Simulation summary

[LAK] Bi2Cl3Cs3I6 (P-3m1, #164): a-axis length = 8.394 Å, lattice constant c = 10.174 Å; vs observed: a = 8.244, c = 10.034 Å (trigonal layered <111> halide perovskite, 300 K, synchrotron powder XRD refinement)
[LAK] wadeite-type K2O9Si4: a-axis length = 6.614 Å, lattice constant c = 9.527 Å; vs observed: a = 6.612, c = 9.51 Å (high-pressure phase K2SiSi3O9)
[rev-vdW-DF2] ThSi2-type BaGe2 (I41/amd, #141): a-axis length = 4.764 Å, lattice constant c = 14.791 Å; vs observed: a = 4.755, c = 14.731 Å (diffraction)
[r2SCAN] BaEu2O5Zn (Pnma, #62): a-axis length = 12.522 Å, length of lattice vector b = 5.778 Å, lattice constant c = 7.200 Å; vs observed: a = 7.179, b = 12.536, c = 5.791 Å (orthorhombic green phase (BaY2CuO5 type), (Pbnm setting, x-ray powder Rietveld refinement, on the paper's own axes)
[vdW-DF2] Ti3SiC2 (P63/mmc): a-axis length = 3.138 Å, lattice constant c = 17.906 Å; vs observed: a = 3.07, c = 17.67 Å
[r2SCAN] tetragonal InSe2Tl (I4/mcm, #140): a-axis length = 8.178 Å, lattice constant c = 6.902 Å; vs observed: a = 8.075 Å
[r2SCANh] rock salt BaS (Fm-3m, #225): a-axis length = 6.425 Å; vs observed: a = 6.388 Å (cubic, 298 K)
[r2SCAN0] LiN3 (C2/m, #12): a-axis length = 5.512 Å, length of lattice vector b = 3.292 Å, lattice constant c = 4.808 Å, lattice parameter β = 104.86 deg; vs observed: a = 5.627, b = 3.319, c = 4.979 Å (on the paper's own axes)
[B3LYP] α-AgGaO2 (R-3m, #166): a-axis length = 3.035 Å, lattice constant c = 18.734 Å; vs observed: a = 2.989, c = 18.523 Å (3-layer polytype, powder XRD)
[r2SCAN0] chalcopyrite CdGeP2: a-axis length = 5.737 Å, lattice constant c = 10.764 Å; vs observed: a = 5.741, c = 10.775 Å (chalcopyrite, 298 K)
[BEEF-vdW] Fe3P (I-4, #82): a-axis length = 9.114 Å, lattice constant c = 4.398 Å; vs observed: a = 9.09, c = 4.446 Å (Fe3P type)
[vdW-DF2] BeAl2O4 (Pnma): a-axis length = 9.603 Å, length of lattice vector b = 5.589 Å, lattice constant c = 4.502 Å; vs observed: a = 9.396, b = 5.471, c = 4.424 Å (298 K, diffraction, on the paper's own axes)
[r2SCAN+D3] spinel N4Sn3 (Fd-3m, #227): a-axis length = 9.009 Å; vs observed: a = 9.014 Å (powder X-ray diffraction)
[r2SCAN+D4] Fe2MnSi (Fm-3m): a-axis length = 5.554 Å; vs observed: a = 5.67 Å (polycrystal, 295 K, X-ray diffraction)
[r2SCAN+D3] Cl3Re (R-3m, #166): a-axis length = 10.230 Å, lattice constant c = 20.442 Å; vs observed: a = 10.27, c = 20.37 Å
[revTPSS] monoclinic As2Te3: a-axis length = 14.545 Å, length of lattice vector b = 4.008 Å, lattice constant c = 9.832 Å, lattice parameter β = 94.18 deg; vs observed: a = 14.4 Å (300 K, on the paper's own axes)
[PBE0] ClOV (Pmmn, #59): a-axis length = 3.303 Å, length of lattice vector b = 3.758 Å, lattice constant c = 8.930 Å; vs observed: a = 3.77, b = 3.297, c = 7.907 Å (orthorhombic Pmmn, paramagnetic, 150 K, neutron powder diffraction, on the paper's own axes)
[r2SCAN] BLi2Pd3 (P4332, #212): a-axis length = 6.772 Å; vs observed: a = 6.7 Å (polycrystal, electron diffraction)
[r2SCAN+D4] AlB2-type B2Ta (P6/mmm, #191): a-axis length = 3.086 Å, lattice constant c = 3.292 Å; vs observed: a = 3.078 Å (hexagonal)
[BLYP] γ-BrCu (F-43m, #216): a-axis length = 5.872 Å; vs observed: a = 5.69 Å (γ, cubic)
[B3LYP] L12 Pt3Sc: a-axis length = 4.035 Å; vs observed: a = 3.958 Å (diffraction)
[r2SCAN-L] filled skutterudite CeP12Ru4: a-axis length = 8.093 Å; vs observed: a = 8.038 Å (filled skutterudite)
[SCAN] BrLaO (P4/nmm, #129): a-axis length = 4.130 Å, lattice constant c = 7.599 Å; vs observed: a = 4.159, c = 7.392 Å (diffraction)
[r2SCANh] zinc blende ClCu: a-axis length = 5.375 Å; vs observed: a = 5.406 Å (γ, cubic, 298 K)
[B3LYP] orthorhombic perovskite O3ScSm: a-axis length = 5.808 Å, length of lattice vector b = 8.047 Å, lattice constant c = 5.552 Å; vs observed: a = 5.759, b = 7.963, c = 5.528 Å (orthorhombic perovskite, Pnma setting, powder X-ray diffraction, on the paper's own axes)
[LAK] Cr23C6 (Fm-3m): a-axis length = 11.088 Å; vs observed: a = 10.65 Å (diffraction)
[HSEsol] NdO4P (P21/c, #14): a-axis length = 6.356 Å, length of lattice vector b = 6.927 Å, lattice constant c = 8.074 Å, lattice parameter β = 126.10 deg; vs observed: b = 6.956 Å (powder X-ray diffraction, on the paper's own axes)
[PBE0] Na2O2 (P-62m, #189): a-axis length = 6.182 Å, lattice constant c = 4.451 Å; vs observed: a = 6.22, c = 4.47 Å
[revTPSS] YGa2 (P6/mmm): a-axis length = 4.180 Å, lattice constant c = 4.029 Å; vs observed: a = 4.197, c = 4.094 Å (polycrystal, powder X-ray diffraction)
[HSEsol] B2 ZrRu (Pm-3m): a-axis length = 3.225 Å; vs observed: a = 3.25 Å (CsCl type)
[r2SCANh] GeO4Zn2 (R-3, #148): a-axis length = 14.218 Å, lattice constant c = 9.497 Å; vs observed: a = 14.27, c = 9.581 Å (diffraction)
[rev-vdW-DF2] epsilon-Cu3Sn (Cmcm): a-axis length = 5.536 Å, length of lattice vector b = 48.447 Å, lattice constant c = 4.286 Å; vs observed: a = 5.521, b = 47.781, c = 4.334 Å (293 K, diffraction, on the paper's own axes)